| Crystal | Symmetry | System | Functional | Remark | Computed bandgap energy [eV] | measured |
|---|---|---|---|---|---|---|
| KNaTaNbO6 | F-43m, cubic | - | HSE06@PBE | - | 3.67 | - |
| orthorhombic CaMnO3 (100) | - | 5.4-Å-thick slab | r2SCAN meta-GGA | not the ground state | 1.23 | bulk CaMnO3 (Pnma): optical gap 1.55 eV (at room temperature, from the onset of optical conductivity) |
| BN | - | (10-10) film, about 9 Å thick, with In for the outermost B | WC | - | 0.00 | - |
| Al2InGaTeSe3 | Cm | sheet, 2 layers | HSE06@PBE | - | 2.13 | - |
| TiMoSi2 (100) | P21/m, monoclinic | 9.7-Å-thick slab | vdW-DF-cx | - | 0.00 | - |
| CsCaBr3 (10-10) | P63/mmc, hexagonal | 20.0-Å-thick slab | DFT-LDA | - | 4.06 | - |
| Na6AgAuO2 | Fm-3m, cubic | - | r2SCAN meta-GGA | - | 1.01 | - |
| AlGaN2 | P3m1 | (11-20) surface, 6.3 Å film | DFT (PBE) | - | 2.33 | - |
| ordered In0.5Al0.5N | P3m1, trigonal | - | HSEsol | - | 2.05 | In0.5Al0.5N (alloy, wurtzite, P63mc): optical gap 2.56 eV (film, sputtered on sapphire, degenerate n-type 10^20-10^21 cm-3, Burstein-Moss shifted) |
| Sn4SSe2Te | Pm, monoclinic | sheet, 1-layer | HSE06@PBE | - | 1.17 | - |
| ilmenite-type KSbO3 (11-20) | - | 8.2-Å-thick slab | r2SCAN meta-GGA | - | 2.70 | - |
| ordered GaTe0.5Se0.5 | P-3m1, trigonal | sheet, 3L | PBE+D3 | - | 0.93 | GaTe0.5Se0.5 (alloy, monoclinic, C2/m): band gap 1.8 eV (nanostructure, photoluminescence) |